DFT results

| Crystal | Space group | System | experiment | Theory | Remark | Result |
|---|---|---|---|---|---|---|
| Na2BiSbO6 | R3 | +1% (0001) biaxial strain | - | PET-OMat-S (machine-learned potential) | - | mean atomic volume 14.6 Å^3/atom |
| Ga2ScAlO6 | P1 | +1.5% (100) biaxial strain | - | DFT (PBEsol) | - | total energy per atom referenced to zero strain 3.108 meV per atom; average in-plane stress (tensile positive) 2.994 GPa |
| Ni3AgCu2Sn2 | Pmm2 | +1.2% (001) biaxial strain | - | DFT (PBE) | - | longest Cu bond length in the first coordination shell 3.111 Å; out-of-plane strain normal to (001) -1.456 % |
| In5GaSb6 | Cm | - | - | PBE+D3 | doubtful: it includes the strain energy of another functional's geometry | formation energy from the elements -0.12 eV/atom |
| Ba2YInSe5 | Cmc21 | (001) biaxial strain, ε∥ = +1%, ε⊥ = 0 | unstrained Ba2YInSe5 (Cmc21): band gap 2.31 eV (powder, diffuse reflectance) | HSE06@PBE | - | calculated minimum direct band gap 1.973 eV |
| Sn2OF2 | C2/m | -1% (001) biaxial strain | unstrained Sn2OF2 (C2/m): volume 18.87 Å³/atom (diffraction) | rev-vdW-DF2 | - | mean atomic volume 18.4 Å^3/atom |
| Cu2O | Pn-3m | +0.8% biaxial strain in the (110) plane | - | PET-MAD-S 1.6 (machine-learned potential) | - | total energy per atom referenced to zero strain 0.230 meV per atom; average in-plane stress (tensile positive) 0.382 GPa |
| La3ScO6 | Cm | - | - | r²SCAN+rVV10 | - | mean atomic volume 15.6 Å^3/atom |